We ran r²SCAN on Be4Zr3H (#44) and found that its largest atomic moment is 0.06 μB, its magnetisation is 0.05 T, its size of the spin polarisation at Fermi level is 1 % and its lead of parallel spins over the best other order is 10.7 meV per magnetic atom.
When Sc3BaN (#221) is calculated with r²SCAN (remark: the magnetic order is undecided), the largest atomic moment is 0.04 μB, the magnetisation is 0.04 T, the size of the spin polarisation at Fermi level is 7 % and the lead of parallel spins over the best other order is 0.6 meV per magnetic atom.
We ran r²SCAN on Al12Co (#139) and found that its largest atomic moment is 0.47 μB, its magnetisation is 0.00 T, its size of the spin polarisation at Fermi level is 0.0 % and its lead of parallel spins over the best other order is -13 meV per magnetic atom.
When Ru4SiP (#26) is calculated with r²SCAN, the largest atomic moment is 0.35 μB, the magnetisation is 0.14 T, the size of the spin polarisation at Fermi level is 41 % and the lead of parallel spins over the best other order is 7 meV per magnetic atom.
We ran r²SCAN on CoPrSi (#129) (remark: 4f moments left out) and found that its largest atomic moment is 0.86 μB, its magnetisation is 0.00 T, its size of the spin polarisation at Fermi level is 0.0 % and its lead of parallel spins over the best other order is -9 meV per magnetic atom.
We ran r²SCAN on GaCuCo (#99) and found that its largest atomic moment is 1.59 μB, its magnetisation is 0.19 T and its size of the spin polarisation at Fermi level is 11 %.
We ran r2SCAN+rVV10 on Cr2BrCl4F (P1) (remark: the magnetic order is undecided) and found that its largest atomic moment is 2.44 μB, its magnetisation is 0.40 T and its lead of parallel spins over the best other order is 0.0 meV per magnetic atom.
When ordered GaZr0.5Ti0.5Se (#99) is calculated with r2SCAN+rVV10 (remark: the magnetic order is undecided), the largest atomic moment is 0.21 μB, the magnetisation is 0.00 T, the size of the spin polarisation at Fermi level is 0.0 % and the lead of parallel spins over the best other order is -0.7 meV per magnetic atom.
When Zn3Ni4Co2 (#10) is calculated with r²SCAN, the largest atomic moment is 2.10 μB, the magnetisation is 0.00 T, the size of the spin polarisation at Fermi level is 0.0 % and the lead of parallel spins over the best other order is -11 meV per magnetic atom.
When Pt2K (#191) is calculated with GGA-PBE, the largest atomic moment is 0.37 μB, the magnetisation is 0.12 T, the size of the spin polarisation at Fermi level is 48 % and the lead of parallel spins over the best other order is 0.0 meV per magnetic atom.
We ran r2SCAN+rVV10 on BaP (#225) and found that its largest atomic moment is 0.73 μB, its magnetisation is 0.16 T, its size of the spin polarisation at Fermi level is 95 % and its lead of parallel spins over the best other order is 4 meV per magnetic atom.
When UThSe2 (#123) is calculated with r²SCAN, the largest atomic moment is 2.64 μB, the magnetisation is 0.00 T, the size of the spin polarisation at Fermi level is 0.0 % and the lead of parallel spins over the best other order is -29 meV per magnetic atom.
When ZrV2Ru5Ge2 (R-3m) is calculated with r²SCAN, the largest atomic moment is 0.89 μB, the magnetisation is 0.00 T, the size of the spin polarisation at Fermi level is 0.0 % and the lead of parallel spins over the best other order is -22 meV per magnetic atom.
We ran r²SCAN on M'-TaGdO4 and found that its largest atomic moment is 6.87 μB, its magnetisation is 0.00 T and its lead of parallel spins over the best other order is -1 meV per magnetic atom. Experimentally, TaGdO4 (C2/c) has a saturation moment per atom of 1.147 μB (powder, saturating magnetisation at 2 K and 9 T).
When Bi2MnO6 (P-31c) is calculated with r2SCAN+U, the largest atomic moment is 2.62 μB, the magnetisation is 0.00 T and the lead of parallel spins over the best other order is -11 meV per magnetic atom.
When Th6Ac3C7 (#164) is calculated with r2SCAN+rVV10, the largest atomic moment is 0.19 μB, the magnetisation is 0.03 T and the size of the spin polarisation at Fermi level is 0.0 %.